GeO (P4/nmm), at 0.5 GPa
functional: LDA
lowest zone-centre optic mode frequency (negative when imaginary): 132.0 1/cm

B1 MgS, +3.6% shear strain between [001] and [110]
functional: r²SCAN
remark: without LO-TO splitting
highest Γ-point phonon frequency: 237 1/cm
experimental value: unstrained MgS (Fm-3m): highest zone-centre phonon = 240 cm⁻¹ (infrared spectroscopy)